Computed values

| formula | symmetry | case | functional | remark | result | experiment |
|---|---|---|---|---|---|---|
| AlB2-type molybdenum diboride | - | uniaxially strained by -0.5% along [1-100] | PET-OMAD-S (machine-learned potential) | - | energy relative to the unstrained cell 0.340 meV/atom; uniaxial stress, positive in tension -2.413 GPa | - |
| Fe6NiGe | P4/mmm | - | DFT-PBEsol | - | volume 11.3 Å³ per atom | - |
| CdHg3MgTe5 | R3m | external pressure of 6 GPa | DFT-PBEsol | doubtful: the gap is so narrow that the bands may be crossed or inverted | calculated smallest direct gap 0.057 eV | - |
| Sn2H2Cl4 | P21/c | - | r2SCAN+D3(BJ) | - | volume 25.2 Å³ per atom | - |
| Ta2TiSiC4 | P3m1 | P3m1 order with 30% unlike pairs | HSEsol | - | density of states within about 0.4 eV of the Fermi level 0.274 states/eV per atom | - |
| Cd3ZnHg2O6 | C2/c | - | DFT (r2SCAN) | - | mean electron mass 0.55 electron masses | - |
| IrPtAg2Al4 | P4mm | uniaxially strained by +1.5% along [100] | DFT (r2SCAN) | - | volume 15.2 Å³ per atom | - |
| BaIn2 | Imma | - | DFT (r2SCAN) | - | energy of formation -0.65 eV per atom | - |
| orthorhombic cesium lead bromide | - | - | hybrid DFT (HSE06) | - | volume 39.5 Å³ per atom | volume 39.66 Å³/atom (293 K, diffraction) |
| KSrSb | P4/nmm | - | DFT-PBEsol | - | elastic Debye temperature 131.1 K | - |
| Ti5RuFe4 | P4/mmm | uniaxially strained by +1.6% along [110] | DFT (r2SCAN) | - | density of states within about 0.2 eV of the Fermi level 0.203 states/eV per atom; energy relative to the unstrained cell 2.513 meV/atom; uniaxial stress, positive in tension 4.219 GPa | - |
| semseyite (Pb9Sb8S21) | - | +3.38% [100]/[010] shear strain | SG4 | - | calculated band gap 1.12 eV | unstrained Pb9Sb8S21 (C2/c): band gap 1.5 eV (powder, diffuse reflectance absorption edge) |
| CaCoF6 | R-3m | - | DFT-PBEsol | - | density of states within about 0.2 eV of the Fermi level 0.714 states/eV per atom; spin polarisation near the Fermi level -99.97 %; largest spin moment on one atom 0.729 μB | - |
| LaCrO4 (lanthanum chromate(V)) | I41/a | - | DFT (r2SCAN) | - | energy of formation -2.80 eV per atom | - |
| TaMo7 | P4/mmm | -0.8% uniaxial strain along [110] | DFT-PBEsol | - | energy relative to the unstrained cell 1.297 meV/atom; uniaxial stress, positive in tension -3.243 GPa | - |
| EuCa6 | R-3 | +2.4% biaxial strain in the (0001) plane | DFT-PBEsol | - | spin polarisation near the Fermi level 12.15 %; largest spin moment on one atom 7.146 μB; energy relative to the unstrained cell 6.230 meV/atom; mean in-plane stress, positive in tension 0.954 GPa | - |
| C10H14O4Pt | P-1 | - | rev-vdW-DF2 | - | calculated band gap 2.32 eV | - |
| MnCoHfSi2 | I-4m2 | - | DFT-PBEsol | - | density of states within about 0.2 eV of the Fermi level 0.743 states/eV per atom; shear modulus (Hill average) 85.35 GPa; Young's modulus (Hill average) 224.0 GPa; elastic constant C11 278.4 GPa; elastic constant C12 151.0 GPa; elastic constant C13 159.4 GPa | - |
| ZnPbHg4S2Se4 | Cm | - | PET-OMat-S (machine-learned potential) | - | energy of formation -0.29 eV per atom | - |
| InGa3As3Sb | R3m | - | MACE-MPA-0 (machine-learned potential) | - | elastic constant C44 19.17 GPa; Poisson's ratio (Hill average) 0.310; Vickers hardness (empirical estimate) 3.136 GPa; longitudinal speed of sound in a polycrystal 3.808 km/s; transverse speed of sound in a polycrystal 1.997 km/s; elastic Debye temperature 222.4 K | - |
| Rh5Ni4 | C2/m | - | DFT-PBEsol | - | volume 12.2 Å³ per atom | - |
| D03 Fe3Ge | - | -1% (110) biaxial strain | DFT-PBEsol | - | volume 11.0 Å³ per atom | unstrained Fe3Ge (P63/mmc): volume 12.21 Å³/atom (diffraction) |
| ZrNbMo2Si2 | Pmn21 | - | DFT-PBEsol | - | calculated band gap 0.00 eV | - |
| Cu2CdGeS4 | Ama2 | - | optB88-vdW | - | density of states within about 0.4 eV of the Fermi level 0.388 states/eV per atom | - |
| ScNbO4 (scandium niobate) | Cmmm | uniaxially strained by +1.6% along [100] | DFT-PBEsol | - | longest distance from O to its first shell of neighbours 2.139 Å; mean transverse strain -0.220 % | - |
| Mg4Nb2S9 | P63/m | - | MACE-MPA-0+D3(BJ) (machine-learned potential) | - | shear modulus (Hill average) 25.74 GPa; Young's modulus (Hill average) 68.93 GPa; elastic constant C11 127.8 GPa; elastic constant C12 70.14 GPa; elastic constant C13 41.88 GPa; elastic constant C33 95.66 GPa | - |
| PF3 (phosphorus trifluoride) | Ama2 | - | r2SCAN+D3(BJ) | - | mean electron mass 2.02 electron masses | - |
| LaYNi2Ge4 | Amm2 | +0.75% (001) biaxial strain | DFT (r2SCAN) | - | calculated band gap 0.00 eV | - |
| W2Mo5Co | Pmmm | - | hybrid DFT (HSE06) | - | density of states within about 0.2 eV of the Fermi level 0.418 states/eV per atom; spin polarisation near the Fermi level 19.80 %; largest spin moment on one atom 2.064 μB | - |
| Ba2CoZnO2S2 | P3m1 | - | CHGNet 0.3.0 (machine-learned potential) | - | lowest optical phonon at the zone centre (negative if imaginary) 34.57 cm⁻¹ | - |
| CrHgTe4 | P2/m | - | MACE-MPA-0 (machine-learned potential) | - | volume 30.0 Å³ per atom | - |
| Cu2CrGaO4 | P-3m1 | up-up-down spin configuration | PBEsol+SOC | - | net moment 0.12 μB per atom | - |